Calculated properties

formula  symmetry  system  functional  remark  result  measured
CaAgP  No. 194  -  rev-vdW-DF2  -  calculated smallest direct gap 0.151 eV  -
BaSr3Sn2S8  C2  -  HISS  -  calculated band gap 4.11 eV  -
RuAu3  Cmmm  -  r²SCAN  -  volume 16.5 Å³/atom  -
Hf2Mn3Fe  No. 166  +2% uniaxial strain along [0001]  PBEsol+SOC  -  density of states within about 0.2 eV of the Fermi level 0.975 states/eV per atom; largest spin moment on one atom 1.464 μB; largest orbital moment on one atom, in size 0.059 μB  -
Nb3Mo5  Fmmm  -  HSE  -  density of states within about 0.2 eV of the Fermi level 0.378 states/eV per atom  -
Na2SiSeO6  No. 146  -  r2SCAN-L  -  calculated band gap 2.92 eV  -
Mg2CdZnTe4  No. 160  -  HSE  -  calculated smallest direct gap 2.062 eV  -
PtNi3O6  R3  +1% biaxial strain in the (0001) plane  GGA-PBEsol  doubtful: the gap is so narrow that the bands may be crossed or inverted  calculated band gap 0.11 eV  -
Cs3Na3P2  No. 166  -  PET-OMat-S (machine-learned potential)  -  shear modulus (Hill average) 2.96 GPa; Young's modulus (Hill average) 8.16 GPa; elastic constant C11 15.94 GPa; elastic constant C12 7.36 GPa; elastic constant C13 8.35 GPa; elastic constant C33 23.32 GPa  -
Ba2CuZn  No. 160  -  PET-OMat-S (machine-learned potential)  -  lowest optical phonon at the zone centre (negative if imaginary) 40.31 cm⁻¹  -
Zr2N2Te  P63/mmc  at 10 GPa  SevenNet-0 (machine-learned potential)  -  lowest optical phonon at the zone centre (negative if imaginary) 68.98 cm⁻¹  -
CrFe2I6  No. 12  -  r²SCAN  doubtful: it includes the strain energy of another functional's geometry  formation energy -0.54 eV/atom  -
Ta3WCN3  No. 6  -  DFT-LDA  -  volume 10.5 Å³/atom  -
LaAgCdP2  No. 156  -  DFT-LDA  -  mean electron effective mass 0.32 m_e  -
SnBi2Se2Te2  R3m  +1.6% biaxial strain in the (0001) plane  vdW-DF-cx  -  energy relative to the unstrained cell 3.492 meV/atom; mean in-plane stress, positive in tension 1.045 GPa  -
Li3TaSe2Te2  No. 35  +0.75% uniaxial strain along [010]  r²SCAN  -  longest distance from Li to its first shell of neighbours 3.291 Å; mean transverse strain -0.207 %  -
GeTiO4  No. 9  -2% biaxial strain in the (100) plane  DFT-LDA  -  calculated smallest direct gap 4.247 eV  -
MnP-type nickel germanide  -  -  GGA-PBEsol  -  electron-phonon coupling constant λ 0.205; electrons' mean free path at 300 K 13.68 nm  -
InBSb2  No. 115  +2% uniaxial strain along [100], other dimensions held  PET-OMat-S (machine-learned potential)  without LO-TO splitting  highest zone-center phonon frequency 472 cm-1  -
BaSrBiVO6  No. 146  on the lattice of BaSrBiSbO6  GGA-PBEsol  -  calculated band gap 1.90 eV  -
Rh3PtGa2  No. 164  on the lattice of Rh3NiGa2  PET-OMat-S (machine-learned potential)  without LO-TO splitting  highest zone-center phonon frequency 252 cm-1  -
TiRhAs  F-43m  +2% uniaxial strain along [111]  LAK  -  volume 17.4 Å³/atom  unstrained TiRhAs (Pnma): volume 14.88 Å³/atom (diffraction)
orthorhombic BaSi2  Pnma  -3% uniaxial strain along [010], other dimensions held  GGA-PBEsol  -  energy relative to the unstrained cell 5.586 meV/atom; uniaxial stress, positive in tension -2.204 GPa  -
Be2Cd3Se5  No. 160  -  r²SCAN  -  formation energy -0.71 eV/atom  -